Calculated properties

PBEsol gives hexagonal K6MnSe4 (space group P6_3mc, #186) (spins ferromagnetic) a total magnetic moment per atom of 0.5 μB per atom.
PBE gives rhombohedral CaLa2TiO6 (space group R-3, #148) (remark: without LO-TO splitting) a maximum zone-center phonon frequency (no LO-TO splitting) of 654 cm^-1.
rigid-ion Morse (force field) gives triclinic SnGeSi2O8 (space group P1, #1) (+1.6% uniaxial strain along [001]) a cell volume per atom of 18 A^3/atom.
GFN1-xTB (tight binding) predicts that Si3Ge2Sn (space group P3m1) has a bulk modulus of 68 GPa.
PW91 predicts that rhombohedral PbGeSi4N8 (space group R3m, #160) has a calculated energy gap of 1.0 eV.
EAM (force field) gives alpha-iron (-1.5% biaxial strain in the (001) plane) a cell volume per atom of 12 A^3/atom. When unstrained Fe (Im-3m) is measured, the volume is 11.73 Å³/atom (diffraction).
PBE+U gives rhombohedral SrCa2V2O8 (space group R-3m, #166) a formation energy from the elements of -3.0 eV per atom.
LDA gives orthorhombic Cu2Al2HfSnO8 (space group Imm2, #44) (remark: doubtful: it includes the strain energy of another functional's geometry) a formation energy from the elements of -2.4 eV per atom.